First-principles data

When the La3Pb7(100) surface (Cmmm, #65) (film thickness 9.5 Å) is calculated with LDA, the electron work function is 3.8 eV.
We ran r²SCAN on the Sn2SeTe(11-20) surface (R-3m, #166) (film thickness 10.8 Å) (remark: doubtful) and found that its electron work function is 4.4 eV.
When the InGaN2(10-10) surface (R-3m, #166) (film thickness 3.7 Å) is calculated with LDA, the electron work function is 5.6 eV.
When the RhCo2(10-10) surface (P-3m1, #164) (film thickness 11.3 Å) is calculated with GGA-PBE, the electron work function is 4.6 eV.
When the (11-20) surface of Lu2PBi (R-3m) (8.0 Å film) is calculated with GGA-PBEsol, the electron work function is 4.0 eV.
When the (110) surface of Nb (Im-3m) is measured, the work function is 4.63 eV ((110) face). We ran GGA-PBE on the body-centered cubic niobium(110) surface (film thickness 4.7 Å) and found that its electron work function is 4.4 eV.
We ran PBE+D3(BJ) on a 2D sheet of HfSTe (P3m1, #156) (1L) and found that its electron work function is 4.7 eV.
When a 2D sheet of Ta2SSe3 (Pm, #6) (N = 2 layers) is calculated with SCAN (remark: doubtful), the electron work function is 5.7 eV.